Simulation summary

| Crystal | Space group | System | Theory | Remark | Highest-frequency Γ mode without LO–TO splitting [cm^-1] | observed |
|---|---|---|---|---|---|---|
| monoclinic Pt2ZnSi | P2_1/m | - | MACE-MPA-0 (machine-learned potential) | without LO-TO splitting | 335 | - |
| triclinic C14H16N2O6 | P-1 | - | PET-MAD-S 1.6+D3(BJ) (machine-learned potential) | without LO-TO splitting | 3641 | - |
| COS | R3m | - | LDA | without LO-TO splitting | 2042 | COS (R3m): highest zone-centre phonon = 2004 cm⁻¹ (film, 65 K, infrared transmission at normal incidence) |
| hexagonal close-packed Ru | - | - | BLYP | without LO-TO splitting | 232 | - |
| Cd4Ag4Bi3Sb | I4mm | - | r²SCAN | without LO-TO splitting | 123 | - |
| monoclinic W2AlInSe8 | Cm | - | PET-OMAD-S (machine-learned potential) | without LO-TO splitting | 307 | - |
| triclinic HZn2PSe5 | P-1 | - | SevenNet-0 (machine-learned potential) | doubtful: it relaxed to a cell whose proportions differ from the given one's by over 8%; without LO-TO splitting | 2050 | - |
| tetragonal Cs2Ba2PAs | P4mm | - | MACE-MPA-0 (machine-learned potential) | without LO-TO splitting | 192 | - |
| KrF3 | P21/c | - | r2SCAN+D3(BJ) | without LO-TO splitting | 583 | - |
| Sr3As2 | R-3c | - | PET-OMat-S (machine-learned potential) | without LO-TO splitting | 156 | - |
| trigonal La9Ru2Sn3 | P-3m1 | - | PET-OMat-S (machine-learned potential) | without LO-TO splitting | 182 | - |
| tetragonal UWN4 | P4/mmm | (001) plane strained biaxially by +0.5% | GGA-PBEsol | without LO-TO splitting | 725 | - |